DFT results

HSE06@PBE gives a nanosheet of In2Ga2SSe3 (in-plane ε_xx = ε_yy = -1.5%) (remark: doubtful) an ionization potential of 6.47 eV.
PET-OMat-S (machine-learned potential) predicts that CdTe (P63/mmc) has a volume of 29.3 A^3/atom. Experimentally, CdTe (F-43m) has a volume of 34.01 Å³/atom (diffraction).